{"compound": "chalcopyrite copper aluminum ditelluride", "system": "uniaxial strain ε = -2.25% along [001]", "method": "DFT-r2SCAN", "calculated direct band gap [eV]": 1.637, "experiment": "unstrained CuAlTe2 (I-42d): band gap 2.06 eV"}
{"compound": "alpha-tin selenide", "system": "+2.25% shear, axes [100] and [001]", "method": "DFT (LDA)", "calculated direct band gap [eV]": 0.835, "experiment": "unstrained SnSe (orthorhombic, Pnma): smallest direct gap 1.2 eV (300 K)"}
{"compound": "Te4As3PS2", "space_group": "Cm", "method": "MN12-SX", "calculated direct band gap [eV]": 0.914}
{"compound": "HgCd₃Se₂Te₂", "space_group": "R3m", "method": "DFT-HSE06", "calculated direct band gap [eV]": 0.610}